When GeSb<sub>2</sub>Te<sub>4</sub> (GST124) (space group I-4m2) (at 0.5 GPa) is calculated with mBJ, the computed band gap is 0.00 eV.
When beta-dimolybdenum nitride (-2% biaxial strain in the (001) plane) is calculated with r2SCAN, the volume is 11.8 Å³ per atom. In experiments on unstrained Mo2N (I41/amd), the volume is 11.76 Å³/atom (diffraction).
We ran PBE+U on CrAgOF<sub>3</sub> (space group P2<sub>1</sub>) and found that its volume is 13.2 Å³ per atom.
We ran r2SCAN on AuGaAl (space group F-43m) (on the lattice of CuGaAl) and found that its density of states within about 0.2 eV of the Fermi energy is 0.248 states/eV per atom, its average Fermi velocity is 12.52 10⁵ m/s, its G<sub>Hill</sub> is 31.58 GPa, its aggregate Young's modulus Y (VRH) is 90.60 GPa, its elastic constant C<sub>11</sub> is 257.5 GPa and its elastic constant C<sub>12</sub> is 216.1 GPa.
We ran PBEsol on PbMg (space group Pmma) (+1.5% biaxial strain in the (001) plane) and found that its distance from magnesium to the furthest atom in its first coordination sphere is 3.806 Å and its (001) out-of-plane strain is -1.172 %.
We ran PBE+D3(BJ) on rock-salt lanthanum arsenide (space group Fm-3m) (-3.6% biaxial strain in the (001) plane, other dimensions held) and found that its total energy per atom referenced to zero strain is 51.14 meV atom⁻¹ and its avg. in-plane stress (+ = tension) is -8.684 GPa.
When SnSi3Ge4 (space group P-4m2) (+1.6% uniaxial strain along [001]) is calculated with GFN1-xTB (tight binding) (remark: doubtful: the gap is so narrow that the bands may be inverted), the direction-averaged hole mass m<sub>h</sub> (harmonic mean) is 0.125 m0.
We ran PBE on AlGaNP (space group P3m1) and found that its volume is 15.9 Å³ per atom.
When MgNaKF<sub>4</sub> (space group I4mm) (-3.6% biaxial strain in the (001) plane) is calculated with GW (G₀W₀@PBE), the computed direct gap E<sub>g</sub>,dir is 10.57 eV.
When ordered KSn<sub>0.5</sub>Ge<sub>0.5</sub>Cl<sub>3</sub> (space group Pm) is calculated with PET-MAD-S 1.6 (machine-learned potential), the volume is 30.4 Å³ per atom.
We ran PET-MAD-S 1.6+D3(BJ) (machine-learned potential) on columbite calcium metaniobate (-0.75% biaxial strain in the (001) plane) and found that its volume is 12.2 Å³ per atom. When unstrained CaNb2O6 (Pbcn) is measured, the volume is 12.41 Å³/atom (diffraction).
When VIr<sub>2</sub>RuO<sub>8</sub> (space group Cmm2) is calculated with PBE, the density of states within about 0.4 eV of the Fermi energy is 0.541 states/eV per atom, the spin polarization near the Fermi level is 16.18 % and the largest on-site spin moment is 0.576 μ_B.
When BiMgSbSe<sub>4</sub> (space group C2/m) (+1% uniaxial strain along [100]) is calculated with PBEsol (remark: doubtful: the differences between the cells may be largely numerical noise or rounding), the direction-averaged hole mass m<sub>h</sub> (harmonic mean) is 0.990 m0.
When NbSiC<sub>2</sub> (space group P3m1) (P3m1 order with 25% unlike pairs) is calculated with PBE, the volume is 12.3 Å³ per atom.
When a two-dimensional structure of GaAgSSe is calculated with PBEsol (remark: doubtful), the work function is 5.54 eV.
When ordered CuGa<sub>0.5</sub>Al<sub>0.5</sub>O<sub>2</sub> (space group Pc) is calculated with PBE+D4, the computed direct gap E<sub>g</sub>,dir is 0.228 eV.
We ran PET-OMat-S (machine-learned potential) on cubic hafnium oxide and found that its volume is 10.9 Å³ per atom. Measurements on it find a volume of 11.15 Å³/atom (diffraction).
When BiVO<sub>4</sub> (bismuth vanadate) (space group P-4m2) (on the lattice of BiSbO4) is calculated with PBE, the ⟨d<sub>NN</sub>⟩ is 2.095 Å and the average of the 4 shortest interatomic distances from the V site is 1.977 Å.
When θ-dinickel silicide (space group P6<sub>3</sub>/mmc) (at 6 GPa) is calculated with r2SCAN, the volume is 10.4 Å³ per atom. As measured, Ni2Si (P63/mmc) at ambient pressure has a volume of 10.51 Å³/atom (diffraction).
We ran PBE+SOC on 2H delafossite CuInO<sub>2</sub> (at 3 GPa) (remark: doubtful) and found that its direction-averaged hole mass m<sub>h</sub> (harmonic mean) is 2.969 m0.
We ran PBEsol on a sheet of W2SSe3 (+1% uniaxial strain in its plane, at right angles to a shortest lattice vector) and found that its direction-averaged hole mass m<sub>h</sub> (harmonic mean) is 0.404 m0.
When TiTaRu2 (space group P4/mmm) is calculated with PBE, the E<sub>f</sub> is -0.53 eV per atom.
When GeSi<sub>3</sub>C<sub>3</sub>Sn (space group P3m1) is calculated with revTPSS, the density of states within about 0.2 eV of the Fermi energy is 0.131 states/eV per atom.
When Ga4TeSe2S (space group R3m) is calculated with LDA, the average electron effective mass is 0.11 m0.
We ran PBEsol on WS2 (space group P63/mmc) (+2% uniaxial strain along [11-20]) (remark: doubtful: it includes the strain energy of another functional's geometry) and found that its total energy per atom referenced to zero strain is 6.024 meV atom⁻¹.
We ran PBEsol on ordered Hg<sub>0.5</sub>Cd<sub>0.5</sub>S<sub>0.5</sub>Te<sub>0.5</sub> (space group P3m1) and found that its volume is 29.4 Å³ per atom.
We ran rSCAN on Ba3ZrTi2Se9 (space group P4mm) (remark: doubtful: it includes the strain energy of another functional's geometry) and found that its E<sub>f</sub> is -1.71 eV per atom.
When Pb3Zr2SnO9 (space group P4/mmm) (at 3 GPa) is calculated with LDA, the volume is 13.5 Å³ per atom.
When Cd4As2S (space group P3m1) is calculated with SevenNet-0 (machine-learned potential), the lowest optical phonon frequency at Γ (imaginary shown as negative) is 24.83 cm^-1.
We ran LDA on HgCs<sub>2</sub>F<sub>4</sub> (space group I4/mmm) (+1.5% biaxial strain in the (001) plane) and found that its unit cell dimension a is 4.605 Å, its lattice constant c is 13.85 Å, its D<sub>calc</sub> is 6.131 g cm⁻³, its ⟨d<sub>NN</sub>⟩ is 2.391 Å, its distance from cesium to the closest atom in its first coordination shell is 2.790 Å and its distance from cesium to the furthest atom in its first coordination sphere is 3.265 Å. In experiments on unstrained HgCs2F4 (I4/mmm), a = 4.625 Å (single crystal, single-crystal diffraction).
We ran vdW-DF-C09 on PbSi<sub>2</sub>C<sub>3</sub> (space group P3m1) (remark: doubtful: it includes the strain energy of another functional's geometry) and found that its E<sub>f</sub> is 0.57 eV per atom.
We ran PET-OMAD-S (machine-learned potential) on Pb<sub>3</sub>Si<sub>3</sub>C<sub>2</sub> (space group P3m1) and found that its volume is 23.0 Å³ per atom.